[PBEsol on HSE06 bands + spin-orbit coupling] TiSiC2 (space group P-4m2): hole mobility in the ab plane at room temperature = 194.5 cm²/Vs, mobility of holes in the c direction at room temperature = 335.3 cm²/Vs, in-plane averaged hole mobility μh (strained plane, T = 300 K) = 264.9 cm²/Vs, 300 K hole mobility in the direction normal to the strained plane = 194.5 cm²/Vs
[DFT (PBE)] Mo (molybdenum): cell volume per atom = 15.8 Å³ per atom; vs lab value: volume = 15.59 Å³/atom (diffraction)
[DFT (PBEsol)] C40 vanadium disilicide: electronic density of states near the Fermi level (within about 0.2 eV) = 0.583 states/eV per atom, Voigt–Reuss–Hill shear modulus = 157.5 GPa, Young's modulus (Voigt–Reuss–Hill average) = 369.4 GPa, elastic stiffness c11 = 394.9 GPa, elastic stiffness c12 = 62.10 GPa, elastic stiffness c13 = 79.37 GPa; vs lab value: shear modulus = 142 GPa, Young's modulus = 342.6 GPa (single crystal, Hill average of measured single-crystal elastic constants), C11 = 357.8 GPa (experimental value quoted from Chu et al. 1996), C12 = 50.6 GPa (experimental value quoted from Chu et al. 1996), C13 = 68.1 GPa (experimental value quoted from Chu et al. 1996)
[r2SCAN+D3(BJ)] calcium carbide-I (space group I4/mmm): cell volume per atom = 15.7 Å³ per atom; vs lab value: CaC2 (P-1): volume = 16.32 Å³/atom (diffraction)